How well do first-principles methods describe YRh4B4 (P42/nmc)?

Lattice constant a: calculated: DFT-r2SCAN 5.309 Å | experiment: 5.31 Å (single crystal, 293 K, single-crystal X-ray diffraction); 5.308 Å (diffraction)
Superconducting temperature: calculated: DFT-r2SCAN 13 K; isotropic Eliashberg theory in PBEsol 12.3 K; r²SCAN, by Allen and Dynes formula 15 K; anisotropic Eliashberg theory in PBEsol 13 K; r²SCAN, by McMillan's formula 14 K | experiment: 11.3 K (CeCo4B4 type); 11.34 K; 10.8 K (CeCo4B4 type)
Lattice constant c: calculated: DFT-r2SCAN 7.415 Å | experiment: 7.402 Å (single crystal, 293 K, single-crystal X-ray diffraction); 7.403 Å (CeCo4B4 type)
Band gap: calculated: DFT-r2SCAN 0.00 eV; DFT-PBE 0.00 eV | experiment: 0 eV (CeCo4B4 type, a metal, no gap)
Debye temperature: calculated: DFT-r2SCAN 504 K | experiment: 505 K (calorimetric, low-temperature specific heat)
Volume: calculated: DFT-PBE 11.76 Å³/atom; the RPA on the volume (on r²SCAN's orbitals) 11.59 Å³/atom; DFT-r2SCAN 11.61 Å³/atom | experiment: 11.59 Å³/atom (diffraction)
Electron-phonon coupling: calculated: linear response in PBEsol 1.02; DFT-r2SCAN 1.04 | experiment: 0.69 (by McMillan's formula, from Tc and Debye temperature)